According to r2SCAN, rhombohedral diarsenic trioxide in R3m, No. 160 has an E_f of -1.20 eV/atom. Measurements on As2O3 (porcelain-like) find a formation enthalpy of -156.4 kcal/mol, or -1.356 eV/atom (from crystalline arsenic).
At the r2SCAN level, B20 AlPt in P2₁3, No. 198 (spin-restricted) shows an E_f of -1.11 eV/atom. Measurements on AlPt (P213) find a formation enthalpy of -199.9 kJ/mol, or -1.036 eV/atom (quoted from the de Boer and Pretorius compilations).
According to r2SCAN, orthorhombic B₇Cd₂Ni₇ in Cmcm, No. 63 has an E_f of -0.19 eV/atom.
At the r2SCAN level, rhombohedral lithium hexafluoroaurate in R3̄, No. 148 shows an E_f of -1.64 eV/atom.